{"formula": "ordered SrRhGe₀.₅Si₀.₅", "sg": "P4mm, no. 99", "xc": "optB86b-vdW", "remark": "doubtful: it relaxed to a cell whose proportions differ from the given one's by over 8%", "atomic volume [Å³ per atom]": 23.6}
{"formula": "As2 S1 Se2", "sg": "R-3m, no. 166", "xc": "rVV10", "atomic volume [Å³ per atom]": 23.2}
{"formula": "Al3 B1 N2 P2", "sg": "P-4m2, no. 115", "xc": "r2SCAN meta-GGA", "atomic volume [Å³ per atom]": 12.8}
{"formula": "Cu1 Ta2", "sg": "I4/mmm, no. 139", "xc": "N12", "atomic volume [Å³ per atom]": 15.8}
{"formula": "Al3 As2 N1", "sg": "I-4m2, no. 119", "case": "+0.75% uniaxial deformation along [110]", "xc": "GGA-PBEsol", "atomic volume [Å³ per atom]": 17.7}
{"formula": "CaMgSi2N4", "sg": "I-4", "xc": "GGA-PBEsol", "atomic volume [Å³ per atom]": 11.2}
{"formula": "Be2 Cd1 S1 Se2", "sg": "Cmc2₁, no. 36", "xc": "r2SCAN meta-GGA", "atomic volume [Å³ per atom]": 19.4}
{"formula": "Hg3ZnTe4", "sg": "Pm", "case": "-3.6% uniaxial strain along [100]", "xc": "GGA-PBEsol", "atomic volume [Å³ per atom]": 32.2}
{"formula": "Si5 Ti3", "sg": "P-62m, no. 189", "xc": "HSE06 hybrid DFT", "atomic volume [Å³ per atom]": 14.1}
{"formula": "Cs4HgP2", "sg": "R-3m", "xc": "PET-OMAD-S (machine-learned potential)", "atomic volume [Å³ per atom]": 42.9}
{"formula": "Sn2Se", "sg": "P63/mmc", "xc": "optB88-vdW", "atomic volume [Å³ per atom]": 29.0}
{"formula": "ordered Cd₀.₂₅Zn₀.₇₅Se₀.₇₅Te₀.₂₅", "sg": "Cm, no. 8", "xc": "DFT-LDA", "atomic volume [Å³ per atom]": 24.5}
{"formula": "Al1 B4 N5", "sg": "Imm2, no. 44", "case": "+2% (001) biaxial strain", "xc": "GFN1-xTB (tight binding)", "atomic volume [Å³ per atom]": 7.1}
{"formula": "Lu1 O6 Sb1 Ti1", "sg": "P312, no. 149", "xc": "vdW-DF2", "atomic volume [Å³ per atom]": 13.0}
{"formula": "TiAg2", "sg": "P4/nmm", "xc": "DFT-LDA", "atomic volume [Å³ per atom]": 16.0}
{"formula": "SnSiGe2", "sg": "R3m", "case": "at 2 GPa", "xc": "PET-OMAD-S (machine-learned potential)", "atomic volume [Å³ per atom]": 24.0}
{"formula": "Al1 I6 K2 Tl1", "sg": "R3, no. 146", "xc": "GGA-PBEsol", "atomic volume [Å³ per atom]": 41.0}
{"formula": "HgZn4Te4S", "sg": "I-4", "xc": "PET-OMAD-S (machine-learned potential)", "atomic volume [Å³ per atom]": 27.0}
{"formula": "ordered Ta₀.₇₅Nb₀.₂₅Pt", "sg": "Fmm2, no. 42", "xc": "GGA-PBEsol", "atomic volume [Å³ per atom]": 15.9}
{"formula": "ordered CuSnAs₁.₅Sb₀.₅", "sg": "C2, no. 5", "xc": "MACE-MPA-0 (machine-learned potential)", "atomic volume [Å³ per atom]": 26.1}
{"formula": "Al2 As1 In2 N3", "sg": "Cmm2, no. 35", "case": "pressurized to 3 GPa", "xc": "PBEsol+D3", "atomic volume [Å³ per atom]": 14.8}
{"formula": "CdPb2As2", "sg": "R-3m", "xc": "r²SCAN+rVV10", "atomic volume [Å³ per atom]": 26.4}
{"formula": "Ag1 In2", "sg": "Fm-3m, no. 225", "xc": "DFT-LDA", "atomic volume [Å³ per atom]": 22.5, "experiment": "Ag1 In2 (I4/mcm): volume = 22.17 Å³/atom (diffraction)"}
{"formula": "Hf1 K2 O6 Te1", "sg": "Fm-3m, no. 225", "xc": "r²SCAN+D3(BJ)", "atomic volume [Å³ per atom]": 12.7}